formula	space group	case	method	remark	result	measured
Fe9Pt2Pd	P4/mmm	-	revTPSS	doubtful: it includes the strain energy of another functional's geometry	E_f 0.0 eV/atom	-
rhombohedral Mn2HfSnO6	R3	-	DFT-r2SCAN	-	total magnetic moment per atom 0.0 μ_B/atom	-
SnGeSi14	P-42m	+0.8% biaxial strain in the (001) plane	PET-OMat-S (machine-learned potential)	-	strain energy 1.235 meV atom⁻¹; mean in-plane normal stress in the tension-positive convention 1.145 GPa	-
fcc Ir	Fm-3m	-	DFT-PBEsol	-	c44 281.8 GPa; Voigt-Reuss-Hill Poisson ratio ν_VRH 0.243; polycrystalline P-wave velocity 5.610 km s⁻¹; S-wave velocity of the polycrystalline material 3.270 km s⁻¹; ΘD (elastic) 447.1 K	C44 270 GPa (0 K), Poisson's ratio 0.26 (fcc, 298 K, annealed), longitudinal speed of sound 5380 m/s (fcc, 293 K), transverse speed of sound 3050 m/s (fcc), Debye temperature 420 K (low-temperature value)
rhombohedral RbAuC2N2	R-3	-	DFT-PBE	-	theoretical minimum direct band gap 3.373 eV	-
cubic tantalum carbide	F-43m	+2.25% shear strain between [001] and [110]	DFT-PBEsol	-	minimum optical phonon frequency ω_min at the Γ point (imaginary modes negative) 635.7 1/cm	-
monoclinic indium monoselenide	-	at 0.5 GPa	PBE+D3(BJ)	doubtful: this method may have relaxed the cell to another structure than the given one	average volume per atom 24 Å^3/atom	-
BaMn2As2	I4/mmm	-	DFT (LDA)	-	maximum local spin moment 2.866 μ_B	ordered moment 3.88 μB (for Mn, at 10 K, by neutron diffraction, on a powder)